Q: What does PBE+D3(BJ) give for a 2D sheet of ordered Mg0.5Zn0.5Cl2 (C2/m) (1L)?
A: The electron affinity χ is 3.31 eV.

Q: What does PBE give for the (110) facet of chalcopyrite CuGaSe2 (5.9 Å thick layer)?
A: The electron affinity χ is 4.67 eV.
As measured, CuGaSe2 (I-42d) has an electron affinity of 4 eV.

Q: What does PBE0@PBE give for the (110) facet of GaP (11.7 Å thick layer)?
A: The electron affinity χ is 3.61 eV.
As measured, the (110) surface of GaP (F-43m) has an electron affinity of 3.74 eV ((110) face, photoemission ionisation energy less the band gap).

Q: What does LAK give for the (001) surface of Pb3Se2Te (Immm) (19.8 Å film)?
A: The electron affinity χ is 3.85 eV.

Task: estimate the LDA result for a sheet of 2H-WS2 (P63/mmc) (3 layers).
Answer: electron affinity χ 4.29 eV
In the lab, WS2 (R3m) shows an electron affinity of 3.62 eV (film, 1 layer, inverse photoemission with UPS).

Q: What does PBE+D3(BJ) give for the (11-20) facet of ordered Sn0.75Ge0.25 (P3m1) (slab thickness 9.1 Å, H-passivated)?
A: The electron affinity χ is 3.99 eV.

Q: What does PBE0@PBE give for a sheet of As4S3Se3 (Cm) (2 layers) (remark: doubtful)?
A: The electron affinity χ is 3.68 eV.

Task: estimate the PBE result for the (11-20) facet of ordered In0.5Al0.5P0.5As0.5 (R3m) (4.1 Å thick layer).
Answer: electron affinity χ 3.62 eV

Task: estimate the PBE0@PBE result for the (010) facet of O2Si (Cc) (4.4 Å thick layer).
Answer: electron affinity χ 2.02 eV
When O2Si (amorphous) is measured, the electron affinity is 0.9 eV (298 K).

Task: estimate the LDA result for the (101) facet of Bi2O2Se (I4/mmm) (7.3 Å thick layer).
Answer: electron affinity χ 3.25 eV

Q: What does LDA give for a sheet of InGaSeTe (R3m) (2 layers) (remark: doubtful)?
A: The electron affinity χ is 4.94 eV.

Task: estimate the HSE06 result for the (110) facet of GaSb (13.0 Å thick layer).
Answer: electron affinity χ 3.77 eV
Measurements on it find an electron affinity of 4.06 eV (single crystal, (110) face, photoelectric threshold minus gap).